Simulation summary

compound; space group; case; lab value; method; remark; result
SnWS4; Cm, monoclinic; -; -; SCAN+rVV10; -; atomic volume 20.9 Å³ per atom
InAsO4; I41/amd, tetragonal; -; -; LDA; -; "c33 377.2 GPa; c44 64.64 GPa; Voigt-Reuss-Hill Poisson ratio ν_VRH 0.336; isotropic aggregate V_P 6.363 km s⁻¹; polycrystalline shear wave velocity 3.166 km s⁻¹; Debye temperature (elastic) 464.3 K"
BaPdCdGa; R3m, rhombohedral; fixed BaPdInGa cell; -; PET-MAD-S 1.6 (machine-learned potential); -; lowest ω_opt(Γ) (< 0 if imaginary) 64.64 cm-1
CaIn2SnO6; R3, rhombohedral; -; -; LDA; -; atomic volume 12.8 Å³ per atom
K2GaBiO4; P2/m; -; -; PBEsol; -; atomic volume 14.7 Å³ per atom
hexagonal MgB2; -; uniaxial strain ∥ [11-20]: -1.5%; unstrained MgB2 (P6/mmm): volume 9.68 Å³/atom (diffraction); PET-OMAD-S (machine-learned potential); -; atomic volume 9.4 Å³ per atom
Ba3Mg2As4; C2/m; at 4.5 GPa; -; PBEsol; without LO-TO splitting; highest optical phonon frequency at Γ 294 cm-1
MgNb2Ir3; P4/mmm, tetragonal; -; -; r2SCAN+rVV10; -; D(E) averaged from about 0.2 eV below to about 0.2 eV above E_F 0.746 states/eV per atom